Q: What does r²SCAN give for CsCl-type RuZr?
A: The volume is 17.3 Å³/atom.
Experiment gives it a volume of 17.16 Å³/atom (diffraction).

Task: estimate the GGA-PBE result for the (0001) face of hexagonal diamond Si (6.3 Å film, hydrogen-capped).
Answer: electron affinity 3.56 eV

Q: What does GGA-PBEsol give for the (1 0 0) face of tetragonal GaMnNi2 (#139) (3.7 Å film)?
A: The mean distance to the nearest neighbour is 2.408 Å, the distance between the film's outermost nuclei is 2.209 Å and the shortest distance between two atoms is 2.405 Å.

Task: estimate the GGA-PBE result for the (0001) face of rhombohedral ordered W0.75Mo0.25 (#166) (4.6 Å film).
Answer: surface energy 3.39 J/m2

Q: What does GGA-PBE give for cadmium on the indium site in hexagonal AlGaIn2O6 (#187) (1 in 6)?
A: The lattice constant a is 3.340 Å, the lattice constant c is 12.13 Å, the mean distance from the doped site to its 6 nearest neighbours is 2.302 Å and the change in volume per atom is 0.763 %.

Task: estimate the GGA-PBEsol result for the (0 1 0) face of orthorhombic CuAgS (#63) (13.5 Å film).
Answer: surface energy 0.42 J/m2

Task: estimate the r²SCAN result for tetragonal Ga2InAs3 (#119).
Answer: volume 24.6 Å³/atom

Q: What does r²SCAN give for the (1 0 0) face of orthorhombic RuGeS (#31) (7.4 Å film) (remark: doubtful: the gap is so narrow that the bands may be crossed or inverted)?
A: The calculated band gap is 0.08 eV.

Task: estimate the DFT-LDA result for the (1 0 0) face of tetragonal ZrSiSe (#129) (12.6 Å film).
Answer: work function 4.82 eV

Q: What does DFT-LDA give for the (1 0 0) face of orthorhombic ZnGeN2 (#33) (8.2 Å film)?
A: The calculated band gap is 1.19 eV.
In experiments on bulk ZnGeN2 (Pna21), the band gap is 3.3 eV (approximate value).

Task: estimate the r²SCAN result for the (0 1 0) face of orthorhombic PdSi (6.9 Å film).
Answer: work function 4.69 eV

Q: What does DFT-LDA give for a 2D sheet of monoclinic MnCdCl4 (#12) (1 layer)?
A: The largest spin moment on one atom is 4.352 μB.

Q: What does PW91 give for M'-TaYO4 (#13)?
A: The formation energy is -3.41 eV/atom.
In experiments on it, the formation enthalpy is -2067 kJ/mol (M' monoclinic, powder, 298 K, oxide melt solution calorimetry with literature oxide enthalpies).

Task: estimate the r2SCAN+D4 result for neutral antisite selenium on the sulfur sublattice (site 3 of 4) in monoclinic Hg2Cd3S4Se (#8) (30-atom cell, from the pure elements) (remark: doubtful: it includes the strain energy of another functional's geometry).
Answer: formation energy 0.02 eV

Task: estimate the MACE-MPA-0 (machine-learned potential) result for As substituting for S (site 2 of 3) in NbWS3Te (P3m1) (1 in 12) (remark: doubtful: it includes the strain energy of another functional's geometry).
Answer: substitution energy 1.39 eV

Q: What does GGA-PBEsol give for Sm-type Li?
A: The volume is 20.1 Å³/atom.
Experimentally, Li (R-3m) has a volume of 21.06 Å³/atom (20 K, diffraction).

Task: estimate the DFT-LDA result for the (0001) face of rhombohedral Ti3Zn2O8 (#166) (4.7 Å film) (remark: doubtful: it includes the strain energy of another functional's geometry).
Answer: surface energy 0.51 J/m2

Task: estimate the GGA-PBE result for the (0 0 1) face of orthorhombic WP (12.5 Å film).
Answer: density of states within about 0.2 eV of the Fermi level 0.493 states/eV per atom

Task: estimate the GGA-PBEsol result for the (010) surface of TiWSi4 (Amm2) (5.0 Å film).
Answer: density of states within about 0.2 eV of the Fermi level 0.559 states/eV per atom

Task: estimate the r²SCAN result for the (0 0 1) face of rock salt NaCl (#225) (11.2 Å film).
Answer: electron affinity 1.09 eV
Experiment gives NaCl (rock salt, Fm-3m) an electron affinity of 0.5 eV (single crystal, from lowering of Na work function at Na colloids in NaCl, photoconductivity versus photoemission threshold).

Task: estimate the r²SCAN result for monoclinic Na2O6IBr (#4).
Answer: hole mass (harmonic mean over directions) 2.521 m_e

Task: estimate the DFT-LDA result for TiSb2 (I4/mcm) (remark: doubtful: the average over energy may be far from the value at the Fermi level itself, and can even change the other way).
Answer: density of states within about 0.4 eV of the Fermi level 0.419 states/eV per atom

Task: estimate the rVV10 result for N substituting for O (site 4 of 4) in Y2TaNbO8 (C2) (1 in 16).
Answer: net spin moment of the cell 1 μB and largest spin moment on one atom 0.478 μB

Q: What does PET-OMat-S (machine-learned potential) give for phosphorus on the sulfur site (next to 3 Mg and 1 Zn) in rhombohedral ZnCdMg2S4 (#160) (1 in 16)?
A: The substitution energy is 2.94 eV.

Task: estimate the PET-MAD-S 1.6 (machine-learned potential) result for rhombohedral VGe2Sb (#160).
Answer: bulk modulus 54 GPa

Q: What does rigid-ion Morse (force field) give for the (1 0 0) face of ferroelectric orthorhombic ZrO2 (5.3 Å film) (remark: doubtful: the cells may differ in a second way, such as a distortion that only some of them made, so their differences needn't come from the stated change)?
A: The surface energy is 2.42 J/m2.
In the lab, ZrO2 (phase not stated) shows a mean surface energy of 0.6 J/m².

Task: estimate the HSE result for the (10-10) surface of Ge3Si (P63mc) (3.4 Å film, hydrogen-capped).
Answer: ionization potential 5.35 eV

Q: What does PET-MAD-S 1.6 (machine-learned potential) give for neutral antisite tin on the silicon sublattice (site 1 of 2) in trigonal SnGe9Si2 (#156) (36-atom cell, from the pure elements)?
A: The formation energy is 0.04 eV.

Q: What does GGA-PBEsol give for the (0 1 0) face of orthorhombic ordered Sn0.5Ge0.5N (#46) (7.7 Å film)?
A: The ionization potential is 4.74 eV.

Q: What does rev-vdW-DF2 give for a 2D sheet of trigonal SiH (#164) (1 layer)?
A: The ionization potential is 5.30 eV.

Task: estimate the GGA-PBE result for the (1 1 0) face of tetragonal ZnBiHf (#123) (4.6 Å film) (remark: doubtful: the cells may differ in a second way, such as a distortion that only some of them made, so their differences needn't come from the stated change).
Answer: density of states within about 0.2 eV of the Fermi level 0.369 states/eV per atom

Q: What does GGA-PBEsol give for lanthanum on the barium site (site 1 of 3) in monoclinic CdBa3F8 (#6) (1 in 6) (remark: doubtful)?
A: The net spin moment of the cell is 0.259 μB and the largest spin moment on one atom is 0.034 μB.